{"compound": "K2InFeF6", "space_group": "Fm-3m", "method": "PBE+U", "largest spin moment on one atom [μB]": 4.370}
{"compound": "HFeSe2", "space_group": "Pnnm", "system": "under biaxial strain of -2% in the (001) plane", "method": "PBE", "largest spin moment on one atom [μB]": 0.786, "energy relative to the unstrained cell [meV/atom]": 6.792, "mean in-plane stress, positive in tension [GPa]": -4.072}
{"compound": "MnI2", "system": "sheet", "method": "HSE06", "remark": "not the ground state", "largest spin moment on one atom [μB]": 4.524}
{"compound": "Cs2VPbI6", "space_group": "Fm-3m", "method": "HSE06", "largest spin moment on one atom [μB]": 2.657}
{"compound": "MgMnOS", "space_group": "Cm", "system": "+3.6% [100] uniaxial strain, lateral dimensions fixed", "method": "PBE", "largest spin moment on one atom [μB]": 4.147, "energy relative to the unstrained cell [meV/atom]": 6.902, "uniaxial stress, positive in tension [GPa]": 4.464}
{"compound": "NaFeO2", "space_group": "C2/m", "system": "+2% biaxial strain in the (001) plane", "method": "r²SCAN", "largest spin moment on one atom [μB]": 4.060, "experimental value": "unstrained NaFeO2 (β, Pna21): ordered moment = 4.2 μB (for Fe, 290 K)"}
{"compound": "sarcopside-type Ni3P2O8", "space_group": "P21/c", "system": "at 3 GPa", "method": "LDA+U", "largest spin moment on one atom [μB]": 1.728}
{"compound": "MnP-type FeP", "space_group": "Pnma", "method": "vdW-DF-cx", "largest spin moment on one atom [μB]": 0.593, "experimental value": "ordered moment = 0.41 μB (MnP type, for Fe, double-helix order)"}
{"compound": "Eu6Zn15Al8Si", "space_group": "Fm-3m", "method": "PBE+U", "largest spin moment on one atom [μB]": 6.710}
{"compound": "CrFeCo4Ge2", "space_group": "R-3m", "system": "lattice fixed to that of CrFeRh4Ge2", "method": "PBEsol", "largest spin moment on one atom [μB]": 2.924}
{"compound": "2H-BaMnO3", "space_group": "P63/mmc", "method": "PBEsol", "remark": "not the ground state", "largest spin moment on one atom [μB]": 2.688, "experimental value": "ordered moment = 1.31 μB (for Mn, 1.7 K, neutron powder diffraction)"}
{"compound": "CoBi2O4", "space_group": "P42/mbc", "method": "PBE+U", "largest spin moment on one atom [μB]": 2.710}
{"compound": "EuNi2As2", "space_group": "I4/mmm", "method": "SCAN", "largest spin moment on one atom [μB]": 6.549}
{"compound": "LiNiTiO4", "space_group": "C2/c", "method": "r²SCAN", "largest spin moment on one atom [μB]": 0.890}
{"compound": "LuFe2Ga2Al", "space_group": "P6/mmm", "method": "PBE", "largest spin moment on one atom [μB]": 1.640}
{"compound": "MnSbS3", "space_group": "R-3", "system": "under biaxial strain of -0.8% in the (0001) plane", "method": "vdW-DF-C09", "largest spin moment on one atom [μB]": 2.571}
{"compound": "NiCrO4", "space_group": "Cmcm", "system": "-0.5% axial strain in the [100] direction", "method": "r²SCAN", "largest spin moment on one atom [μB]": 1.584, "energy relative to the unstrained cell [meV/atom]": 0.182, "uniaxial stress, positive in tension [GPa]": -0.947}
{"compound": "Rb2DyCuCl6", "space_group": "Fm-3m", "method": "PBEsol", "largest spin moment on one atom [μB]": 4.661}
{"compound": "cubic perovskite RbMnF3", "method": "r2SCAN0", "largest spin moment on one atom [μB]": 4.644}
{"compound": "SbCoO3", "space_group": "Pnma", "method": "r²SCAN", "largest spin moment on one atom [μB]": 2.630}
{"compound": "BaEuAl8", "space_group": "Cmmm", "method": "PBE", "largest spin moment on one atom [μB]": 6.556}
{"compound": "PbVO3", "space_group": "P4mm", "system": "spins ferromagnetic", "method": "LDA+U", "largest spin moment on one atom [μB]": 0.995}
{"compound": "LaFeLu2O6", "space_group": "Amm2", "method": "PBE", "largest spin moment on one atom [μB]": 3.878}
{"compound": "GaFeO3", "space_group": "R-3", "method": "PBEsol", "largest spin moment on one atom [μB]": 3.957, "experimental value": "GaFeO3 (Pna21): ordered moment = 4.5 μB (for Fe, Fe2 site)"}